First-principles data

Formula  Symmetry  System  Method  Atomic volume [Å3/atom]  measured
Co2Cu  P-3m1, #164  -2% (0001) biaxial strain  MEAM (force field)  11.2  -
In3Al2P5  R3m, #160  -  GFN1-xTB (tight binding)  24.3  -
MnFe2Ni9  P4/mmm  +1.5% biaxial strain in the (001) plane  PBEsol  10.8  -
SiGe  Imm2, #44  -1.5% (001) biaxial strain  PBEsol  22.1  -
AgPd2Sb  R-3m, #166  4.5 GPa  PBEsol  16.4  -
AlGa3P4  P-43m, #215  -1.5% (001) biaxial strain  PET-OMAD-S (machine-learned potential)  19.9  -
CoIr2  P-3m1, #164  +3% (0001) biaxial strain  PET-OMat-S (machine-learned potential)  14.1  -
GaNbO4 (gallium niobate)  P-4m2, #115  -  r2SCAN  10.2  GaNbO4 (C2): volume = 12.59 Å³/atom (diffraction)
Al3N2P  P3m1, #156  -  LAK  13.4  -
fluorite-type AuGa2  -  -  rSCAN  19.0  volume = 18.57 Å³/atom (diffraction)
Fe2PBr  R-3m  at 9 GPa  revTPSS  13.7  -
NaYZr2O6  Amm2, #38  3 GPa  r2SCAN+D3(BJ)  13.6  -
NaMn6TlO12  P2, #3  -  PBE+U  14.4  -
TaVS5  I4mm, #107  -  PBEsol  30.9  -
GaAlAsSb  P3m1, #156  -0.8% (0001) biaxial strain  LDA  24.7  -
Te2As2S  C2/m, #12  +2.4% (100) biaxial strain  PBE+D3(BJ)  25.5  -
Hf2ZrTiO8  P2, #3  uniaxially strained by +0.8% along [001]  PBE  13.7  -
Hf5CN4  R-3m  -2.4% biaxial strain in the (0001) plane  PBEsol  11.3  -
LaCu4Ni  Cmmm, #65  -1% (001) biaxial strain  PBEsol  14.7  -
In2GaAl3N6  Cm, #8  uniaxially strained by +1.6% along [010]  PBEsol  12.3  -
Pd4Au3Ag2In3  P-3m1, #164  3 GPa  PBEsol  16.5  -
WMoN2  P3m1  -1.5% biaxial strain in the (0001) plane  PET-OMat-S (machine-learned potential)  10.0  -
AgInO3  R3m, #160  -  PBE  13.7  -
Ga5PSb4  P4/mmm, #123  -  LDA  20.5  -
fluorite-type Al2Cu  -  +1.5% (001) biaxial strain  PBE  16.5  unstrained Al2Cu (I4/mcm): volume = 14.96 Å³/atom (diffraction)
LiPO3 (lithium metaphosphate)  R3m, #160  -  rev-vdW-DF2  15.6  LiPO3 (P21/c): volume = 11.91 Å³/atom (diffraction)
C3Si2  R3m  +1.5% biaxial strain in the (0001) plane  MEAM (force field)  9.0  -
Zn2STe  P3m1, #156  -  Stillinger-Weber (force field)  24.2  -
Bi4PO4Br  C2/m, #12  -  PBE  19.9  -
In2AlAs3  Cc, #9  -  PBE  27.3  -
BaSi2 (barium disilicide)  P6/mmm, #191  1.5 GPa  PBE  24.7  BaSi2 (P6/mmm) at ambient pressure: volume = 26.87 Å³/atom (diffraction)
Ge4STe3  Pm, #6  +4.5% (010) biaxial strain  rev-vdW-DF2  28.2  -